Calculated properties

Calculations on NiPd3Pt4Sn4 in Cm with r2SCAN (remark: doubtful: a label or description may not fit the structure that was computed) yield a mixing enthalpy with respect to P21/m PdPtSn and P21/m NiPtSn of 19.28 meV atom⁻¹.
Calculations on Al2 Gd1 Si2 in P-3m1, no. 164 with SevenNet-l3i5 (machine-learned potential) yield a mean atomic volume of 20 A^3/atom. Measurements on Al2 Gd1 Si2 (P-3m1) find a volume of 20.26 Å³/atom (diffraction).
Calculations on the (0001) In2 Te3 surface in R-3c, no. 167 (10.0 Å film) with PBEsol yield an ionization energy of 5.4 eV.
With optPBE-vdW, we obtain for a neutral V_Ni center in Al1 B1 Ni3 Y1 in P6/mmm, no. 191 (36-atom cell) an electronic DOS in a window of about ±0.4 eV centered on the Fermi energy of 0.589 states/eV per atom.
Calculations on a neutral V_Mo center in Mo2 Nb2 Si10 Ta1 in Fmmm, no. 69 (45-atom cell, from the pure elements) with PBEsol yield a formation energy of 4.9 eV.
With r2SCAN, we obtain for the (110) Ag4 Hf1 Mg5 surface in P4/mmm, no. 123 (8.9 Å film) a calculated band-gap energy of 0.0 eV.
With BEEF-vdW, we obtain for MnP-type FeAs in Pnma (remark: not the ground state) an electronic DOS in a window of about ±0.2 eV centered on the Fermi energy of 0.682 states/eV per atom, a spin polarisation near the Fermi level of -62.39 % and a maximum local spin moment of 0.540 μB. As measured, it has an ordered moment of 0.5 μB (orthorhombic MnP-type, powder, for Fe, 12 K, neutron diffraction).
With LDA, we obtain for a Sb_Mg center in Mg1 Pb3 S4 in C2/m, no. 12 (1 in 6) (remark: doubtful: it includes the strain energy of another functional's geometry) a substitution energy of 2.9 eV.
With vdW-DF-C09, we obtain for a Hg_Cd center in Cd1 Ge2 Y2 in P4/mbm, no. 127 (1 in 6) (remark: doubtful: it includes the strain energy of another functional's geometry) a substitution energy of -0.3 eV.
With PBEsol, we obtain for Fr3 Se1 Te1 in P3, no. 143 a calculated widest band gap in the vicinity of the Fermi level of 0.920 eV and a calculated HOMO-LUMO energy gap ΔE_HL of 0.920 eV.
Calculations on Co2 Fe7 in P-3m1, no. 164 with PBEsol (remark: without LO-TO splitting) yield a highest phonon wavenumber at q = 0 (without LO–TO splitting) of 303 cm⁻¹.
With r2SCAN+SOC, we obtain for a Li_Au center (8-fold site) in Au6 Mg1 in P4/mmm, no. 123 (1 in 24) an electronic DOS in a window of about ±0.4 eV centered on the Fermi energy of 0.272 states/eV per atom.